Simulation summary

Crystal; Space group; Case; Functional; Result; lab value
hexagonal CuGa2SiN4; P-6m2; aluminum on the silicon site, 1-in-4 replacement; GGA-PBEsol; density of states within about 0.4 eV of the Fermi level 0.227 states/eV per atom; -
PdSe; P63/mmc; (11-20) surface, 3.8 Å film; GGA-PBEsol; "mean distance to the nearest neighbour 2.473 Å; distance between the film's outermost nuclei 2.356 Å; shortest distance between two atoms 2.473 Å"; -
monoclinic AgAlSSe(010); Cc; film thickness 12.5 Å; GGA-PBE; surface energy 0.34 J/m²; -
monoclinic ordered W0.6Mo0.4(100); C2/m; film thickness 12.8 Å; r²SCAN; density of states within about 0.2 eV of the Fermi level 0.676 states/eV per atom; -
cubic Cd2HF3; Pn-3m; -; PBE+D3; electron effective mass 0.86 electron masses; -
monoclinic ordered TiSi0.5Ge0.5; C2/m; arsenic on the silicon site, x_As = 25%; r²SCAN; "lattice constant a 5.926 Å; lattice constant b 7.363 Å; lattice constant c 2.949 Å; mean distance from the doped site to its 12 nearest neighbours 2.890 Å; change in volume per atom 2.369 %"; -
wurtzite InP(11-20); P63mc; film thickness 4.2 Å; r²SCAN; "mean distance to the nearest neighbour 2.484 Å; distance between the film's outermost nuclei 2.489 Å; shortest distance between two atoms 2.484 Å"; -
rhombohedral CsGeBr3(11-20); -; film thickness 12.0 Å; PBE+D3; electron affinity 3.46 eV; -
scrutinyite-type SnO2(100); -; film thickness 7.2 Å; GGA-PBEsol; ionization energy 7.77 eV; SnO2 (rutile, P42/mnm): ionisation energy = 8.5 eV
rhombohedral AuGaS2; R3m; freestanding sheet, number of layers: 1; PBE+D3(BJ); density of states within about 0.2 eV of the Fermi level 0.192 states/eV per atom; -
rhombohedral PbSnSSe(11-20); R3m; film thickness 10.7 Å; HSE06@PBE; ionization energy 4.76 eV; -
monoclinic CoPdSi2; P21; -; MACE-MPA-0 (machine-learned potential); "shear modulus (Hill average) 55.50 GPa; Young's modulus (Hill average) 152.2 GPa; Poisson's ratio (Hill average) 0.371; longitudinal speed of sound in a polycrystal 6.033 km/s; transverse speed of sound in a polycrystal 2.730 km/s; elastic Debye temperature 396.5 K"; -